DFT results

Task: estimate the hybrid DFT (HSE06) result for CsHgZn$_{3}$As$_{3}$ (#25).
Answer: computed band gap E$_{g}$ 0.21 eV

Q: What does DD-r²SCANH give for Rb$_{2}$TeCl$_{4}$I$_{2}$ (#87)?
A: The computed band gap E$_{g}$ is 3.41 eV.

Q: What does DFT-LDA give for LaTiGaGe$_{2}$ (#119)?
A: The computed band gap E$_{g}$ is 0.00 eV.

Task: estimate the ωB97X result for Pb$_{6}$CdSe$_{7}$ (#139) (+1% biaxial strain parallel to (110)) (remark: doubtful: the k-mesh, or the interpolation on it, may be too coarse).
Answer: computed band gap E$_{g}$ 7.76 eV

Task: estimate the hybrid DFT (HSE06) result for Ga$_{6}$NP$_{4}$As (#146).
Answer: computed band gap E$_{g}$ 1.12 eV

Task: estimate the DD-RSH-CAM result for SrMg$_{2}$TeO$_{6}$ (#148).
Answer: computed band gap E$_{g}$ 6.94 eV

Q: What does HISS give for MgB$_{2}$GeN$_{4}$ (#121) (+2.4% axial strain along [100] at fixed cross-section)?
A: The computed band gap E$_{g}$ is 5.12 eV.

Q: What does sX-LDA give for Ba$_{4}$CoCuO$_{6}$ (#12) (remark: doubtful)?
A: The computed band gap E$_{g}$ is 0.89 eV.

Experiment gives unstrained ZnSnP2 (I-42d) a band gap of 1.45 eV (298 K).
Q: What does hybrid DFT (HSE06) give for chalcopyrite ZnSnP$_{2}$ (+3% axial strain along [110] at fixed cross-section)?
A: The computed band gap E$_{g}$ is 1.45 eV.

Experiment gives unstrained V2O5 (Pmmn) an optical gap of 2.31 eV (powder, diffuse reflectance).
Task: estimate the HSEsol result for beta-V$_{2}$O$_{5}$ (+1.2% strain applied along the [100] axis).
Answer: computed band gap E$_{g}$ 2.85 eV

Task: estimate the DFT (PBEsol) result for CdCN$_{2}$ (#166) (-0.8% biaxial strain parallel to (11-20)).
Answer: computed band gap E$_{g}$ 2.30 eV

Q: What does hybrid DFT (HSE06) give for ordered AlP$_{0.625}$Sb$_{0.375}$ (#6)?
A: The computed band gap E$_{g}$ is 1.07 eV.

Q: What does HSE12s+SOC give for LaNi$_{2}$Mg (#166) (at the lattice parameters of LaNi$_{2}$In)?
A: The computed band gap E$_{g}$ is 0.00 eV.

Task: estimate the WC result for YPd$_{2}$Al (#194) (+3.38% shear, axes [11-20] and [1-100]).
Answer: computed band gap E$_{g}$ 0.00 eV

Task: estimate the HISS result for RuSn$_{2}$ (#140) (-1% biaxial strain parallel to (110)).
Answer: computed band gap E$_{g}$ 0.00 eV

Task: estimate the rVV10 result for W2V2SSe7 (P3m1) (on the lattice of W2Mo2SSe7).
Answer: computed band gap E$_{g}$ 0.00 eV

In experiments on ZnGeAs2 (I-42d), the band gap is 1.15 eV (chalcopyrite, at Γ).
Q: What does DD-r²SCANH give for chalcopyrite ZnGeAs$_{2}$?
A: The computed band gap E$_{g}$ is 0.89 eV.

Task: estimate the DFT-LDA result for Cd2GeSe4 (I-42m) (+2.4% biaxial strain in the (001) plane, other dimensions held).
Answer: computed band gap E$_{g}$ 1.19 eV

Task: estimate the DFT (r2SCAN) result for WGe$_{2}$ (#139).
Answer: computed band gap E$_{g}$ 0.00 eV

Task: estimate the vdW-DF-cx result for Cs$_{2}$RbScF$_{6}$ (#225).
Answer: computed band gap E$_{g}$ 7.02 eV

Q: What does PBEsol+SOC give for ordered Sn$_{0.25}$Si$_{0.25}$Ge$_{0.5}$ (#156) (at a pressure of 4.5 GPa)?
A: The computed band gap E$_{g}$ is 0.00 eV.

Task: estimate the B1WC result for hexagonal MoSi$_{2}$ (+2.4% biaxial strain parallel to (10-10)).
Answer: computed band gap E$_{g}$ 0.76 eV

Q: What does HISS give for YNi3Zn2 (Cmmm)?
A: The computed band gap E$_{g}$ is 0.00 eV.

Q: What does hybrid DFT (HSE06) give for KTlGe (#187)?
A: The computed band gap E$_{g}$ is 0.00 eV.